First-principles data

* Ti$_2$RuPt$_5$ (space group Pbam), V$_{\mathrm{Pt}}$[0] center (site 3 of 3), 32-atom cell, chemical potentials of the pure elements: GGA-PBEsol formation enthalpy 2.56 eV
* MgYCu (space group Pbcm), Al$_{\mathrm{Mg}}$ center, 1/8 substitution: r²SCAN substitutional energy -0.73 eV
* ordered In$_{0.625}$Ga$_{0.375}$Te$_{0.25}$Se$_{0.75}$ (space group Cm), 2D sheet, 1-layer: rVV10 calculated minimum vertical band gap 1.363 eV
* L12 Pu$_3$Ga(111) surface, 5.1 Å thin film: PBEsol+SOC (remark: not the ground state) magnetic moment 3.86 Bohr magnetons per atom
* VIr6Rh (space group P4/mmm), Nb substituting for V, 1 in 4: r²SCAN+SOC (remark: doubtful: it includes the strain energy of another functional's geometry) substitutional energy -0.20 eV
* Hf$_2$Zr$_4$CN$_5$ (space group Pmmm), As$_{\mathrm{N}}$ center (site 1 of 3), 1/20 substitution: BEEF-vdW density of states N(E) averaged over approximately E$_F$ ± 0.4 eV 0.320 states/eV per atom
* BaAgO$_2$ (space group Cmmm): MACE-MPA-0 (machine-learned potential) incompressibility 75 GPa
* Ba4CaZn (space group P4/mmm): MS-B86bl density of states N(E) averaged over approximately E$_F$ ± 0.4 eV 1.348 states/eV per atom
* Ba2N (space group R-3m), (11-20) surface, 7.9 Å film: GGA-PBEsol workfunction 2.00 eV
* NbAu$_2$(11$\bar{2}$0) surface (space group P6/mmm), 11.6 Å thin film: HSE density of states N(E) averaged over approximately E$_F$ ± 0.2 eV 0.715 states/eV per atom
* Pd$_3$PtGe$_2$ (space group C2/c): GGA-PBEsol (remark: doubtful: it relaxed to a cell whose proportions differ from the given one's by over 8%) Debye characteristic temperature from elastic data 239.9 K
* TaPd$_5$Al$_4$ (space group P4/mmm): GGA-PBEsol density of states N(E) averaged over approximately E$_F$ ± 0.2 eV 0.441 states/eV per atom
* InAl$_2$NP$_2$ (space group Imm2): SevenNet-0 (machine-learned potential) E$_f$ -0.49 eV/atom
* BiAl2BO6 (space group C2, No. 5): SevenNet-0 (machine-learned potential) average volume per atom 12.2 Å³ per atom
* AuCl (space group I41/amd), Pb substituting for Au, 1 in 16: HLE16 total magnetization of the cell 0.998 μB, highest spin moment of any atom 0.259 μB
* Y$_6$Al$_2$N(111) surface (space group Fm$\bar{3}$m), 21.9 Å thin film: LDA (remark: doubtful: it includes the strain energy of another functional's geometry) specific surface energy 1.26 J/m²
* Mg$_2$Cd$_4$S$_4$TeSe (space group Cm): r²SCAN m$_e$* 0.18 mₑ
* MnNi2Al3, (110) film, about 8 Å thick: GGA-PBEsol magnetic moment 0.45 Bohr magnetons per atom
* CsRu2As2 (space group I4/mmm), (101) surface, 15.5 Å film: r²SCAN+D3(BJ)-ATM density of states N(E) averaged over approximately E$_F$ ± 0.2 eV 0.648 states/eV per atom
* Ni2In3 (space group P-3m1), Re substituting for Ni, 1 in 12: AM05 (remark: doubtful: it includes the strain energy of another functional's geometry) substitutional energy 2.30 eV
* Pd$_3$Zn$_2$O$_8$(110) surface (space group C2/m), 10.0 Å thin film: HSE VBM depth below vacuum 7.44 eV
* PbSn$_4$SeTe$_4$ (space group I4/mmm): SevenNet-0 (machine-learned potential) elastic tensor component C$_{44}$ 10.07 GPa, Hill-averaged Poisson ratio 0.269, longitudinal acoustic velocity (polycrystalline average) 3.146 km s⁻¹, transverse acoustic velocity v$_T$ in polycrystalline form 1.770 km s⁻¹, Debye characteristic temperature from elastic data 184.0 K; vs experiment: Pb0.2Sn0.8Se0.2Te0.8 (alloy, Fm-3m): Debye temperature 190.5 K (from elastic constants, from measured sound speeds)
* Fr$_2$AgBiCl$_6$ (space group Fm$\bar{3}$m), Mg$_{\mathrm{Bi}}$ center, 1/4 substitution: PET-MAD-S 1.6+D3(BJ) (machine-learned potential) substitutional energy -3.94 eV
* Ti$_5$GaSb$_2$ (space group I4/mcm): GGA-PBEsol density of states N(E) averaged over approximately E$_F$ ± 0.4 eV 0.903 states/eV per atom, G$_{VRH}$ 72.01 GPa, VRH Young's modulus 182.5 GPa, elastic tensor component C$_{11}$ 251.0 GPa, elastic tensor component C$_{12}$ 98.34 GPa, elastic tensor component C$_{13}$ 66.36 GPa
* ordered Hf$_{3.5}$Ti$_{0.5}$C$_3$N (space group Cm), C$_{\mathrm{N}}$[0] center (site 2 of 2), 32-atom cell, chemical potentials of the pure elements: GGA-PBEsol formation enthalpy 1.95 eV
* SnO$_2$ (space group Pnma), V$_{\mathrm{Sn}}$[0] center (site 2 of 2), 48-atom simulation cell: r²SCAN total magnetization of the cell 4 μB, highest spin moment of any atom 0.738 μB
* LaPtNi$_4$ (space group Cmmm): r²SCAN longitudinal acoustic velocity (polycrystalline average) 4.852 km s⁻¹, transverse acoustic velocity v$_T$ in polycrystalline form 2.550 km s⁻¹, Debye characteristic temperature from elastic data 345.1 K
* ordered PbS$_{0.75}$Se$_{0.25}$ (space group P$\bar{1}$), V$_{\mathrm{S}}$[0] center (site 2 of 2), 32-atom simulation cell: GGA-PBEsol calculated widest band gap in the vicinity of the Fermi level 0.304 eV, calculated E$_{gap}$ (HOMO-LUMO) 0.304 eV
* RbPt$_2$S$_3$ (space group R$\bar{3}$m): GGA-PBEsol m$_e$* 0.47 mₑ
* Cs2CdPb (space group Cmcm): r²SCAN average volume per atom 48.0 Å³ per atom
* huntite-type TmAl$_3$B$_4$O$_{12}$, N$_{\mathrm{O}}$ center (site 1 of 3), 1/24 substitution: r²SCAN+SOC (remark: doubtful) total magnetization of the cell 4.774 μB, highest spin moment of any atom 1.817 μB, maximum absolute m$_{orb}$ over all atomic sites 0.986 μB
* Ta$_2$NbMoB$_4$ (space group Amm2), H$_{\mathrm{i}}$[0] center, 24-atom simulation cell: r²SCAN refractive index at 589 nm 2.982, refractive index at 193 nm 2.160